Simulation summary

crystal, symmetry, functional, result, observed
rhombohedral KTiS2, R-3m, DFT-PBE, length of lattice vector a 3.659 Å; lattice parameter c 21.89 Å; crystallographic density Dx 2.966 g/cm3; mean nearest-neighbour (NN) spacing 2.666 Å; minimum first-shell distance around S 2.519 Å; d_max from S to its first coordination shell 2.519 Å, -
tetragonal ordered AlAs0.5Sb0.5, P-4m2, r2SCAN+D3(BJ), E_f -0.37 eV/atom, -
Ba2ZrTiO6, P4/mmm, DFT-PBE, calculated band-gap energy 2.18 eV, "Ba2ZrTiO6 (alloy, Pm-3m): band gap = 3.3 eV (diffuse reflectance)"
Zn3Sb2, Pn-3m, DFT-r2SCAN, crystallographic density Dx 5.896 g/cm3; mean nearest-neighbour (NN) spacing 2.719 Å; length of lattice vector a 6.280 Å; Zn-site bond length averaged over the 4 nearest neighbours 2.719 Å, Zn3Sb2 (orthorhombic): density = 6.33 g/cm³